At the DFT-PBE level, Ta2V3CN4 (space group P3m1) shows a heat of formation of -0.93 eV/atom.

At the DFT (r2SCAN) level, wurtzite AlSb (space group P63mc) (-2.25% uniaxial strain along [0001]) (remark: without LO-TO splitting) shows a top zone-centre optical mode of 333 cm-1. Experiment gives unstrained AlSb (F-43m) a highest zone-centre phonon of 319 cm⁻¹ (infrared reststrahlen reflectivity).